compound; symmetry; case; method; result; observed
BeCd4Zn3Te8; Pm; -1% biaxial strain in the (100) plane; DFT-LDA; "lattice constant a 7.595 Å; lattice constant b 4.276 Å; lattice constant c 14.15 Å; density 6.057 g/cm³; mean distance to the nearest neighbour 2.589 Å; shortest distance from Zn to its first shell of neighbours 2.573 Å"; -
ordered GeS0.25Se0.75; No. 6; (001) biaxial strain, ε = -2.4%; rev-vdW-DF2; "lattice constant a 4.284 Å; lattice constant b 3.746 Å; lattice constant c 10.99 Å; density 5.266 g/cm³; mean distance to the nearest neighbour 2.527 Å; shortest distance from Ge to its first shell of neighbours 2.444 Å"; -
Na2PtH6; Fm-3m; -; DFT (PBEsol); "lattice constant a 7.236 Å; density 4.332 g/cm³; mean distance to the nearest neighbour 1.848 Å; shortest distance from H to its first shell of neighbours 1.644 Å; longest distance from H to its first shell of neighbours 1.644 Å"; a = 7.34 Å
NaGe2N3; Cmc21; -1.5% uniaxial strain along [010]; DFT (PBE); "lattice constant a 10.01 Å; lattice constant b 5.762 Å; lattice constant c 5.204 Å; density 4.654 g/cm³; mean distance to the nearest neighbour 1.927 Å; shortest distance from Ge to its first shell of neighbours 1.814 Å"; NaGe2N3 (Cmc21): a = 9.866, b = 5.783, c = 5.122 Å (powder, time-of-flight neutron diffraction, on the paper's own axes)
B2AsSb; R3m; -2% uniaxial strain along [0001]; DFT (PBEsol); "lattice constant a 3.547 Å; lattice constant c 17.01 Å; density 5.868 g/cm³; mean distance to the nearest neighbour 2.099 Å; shortest distance from Sb to its first shell of neighbours 2.190 Å; longest distance from Sb to its first shell of neighbours 2.232 Å"; -
Mn4MgS6; No. 148; -; DFT (r2SCAN); "lattice constant a 6.133 Å; lattice constant c 17.82 Å; density 3.745 g/cm³; mean distance to the nearest neighbour 2.449 Å"; -
CuAu4Mn5; No. 74; -; DFT (PBE); "lattice constant a 3.565 Å; lattice constant b 4.200 Å; lattice constant c 42.44 Å"; -
HfSi3C2Ge2; No. 156; at 4 gigapascals; DFT (PBE); "lattice constant a 3.099 Å; lattice constant c 14.06 Å; density 6.137 g/cm³; mean distance to the nearest neighbour 2.131 Å"; -
InNiLi2; No. 216; (111) biaxial strain, ε = +1.2%; DFT (PBEsol); "lattice constant a 6.158 Å; density 5.330 g/cm³; mean distance to the nearest neighbour 2.629 Å; shortest distance from Ni to its first shell of neighbours 2.623 Å; longest distance from Ni to its first shell of neighbours 2.681 Å; strain normal to the (111) plane -0.532 %"; -
AlInCdO4; No. 74; -; DFT (PBE); "lattice constant a 6.081 Å; lattice constant b 6.423 Å; lattice constant c 8.963 Å; density 6.038 g/cm³; mean distance to the nearest neighbour 2.024 Å; shortest distance from O to its first shell of neighbours 1.938 Å"; -
CrAgLa4O8; No. 65; -; PBE+U; "lattice constant a 5.698 Å; lattice constant b 12.42 Å; lattice constant c 5.944 Å"; -
HfZrSnSe6; P3m1; +1% biaxial strain in the (0001) plane; PBE+D3(BJ); "lattice constant a 3.800 Å; lattice constant c 18.11 Å; density 6.323 g/cm³; mean distance to the nearest neighbour 2.700 Å; shortest distance from Hf to its first shell of neighbours 2.684 Å; longest distance from Hf to its first shell of neighbours 2.685 Å"; -
BiNi2AsO6; No. 63; -; PBE+U; "lattice constant a 7.917 Å; lattice constant b 12.32 Å; lattice constant c 5.441 Å"; -
ScCu3In2O6; C2/m; -0.8% biaxial strain in the (001) plane; DFT (PBEsol); "lattice constant a 5.639 Å; lattice constant b 9.769 Å; lattice constant c 6.063 Å; density 5.869 g/cm³; mean distance to the nearest neighbour 1.906 Å; shortest distance from O to its first shell of neighbours 1.822 Å"; -
MnPdAs; P-62m; -; DFT (PBE); "lattice constant a 6.680 Å; lattice constant c 3.750 Å; density 8.123 g/cm³; mean distance to the nearest neighbour 2.576 Å"; -
Co4SmSb6; No. 121; -; DFT (PBE); "lattice constant a 6.954 Å; lattice constant c 9.264 Å"; -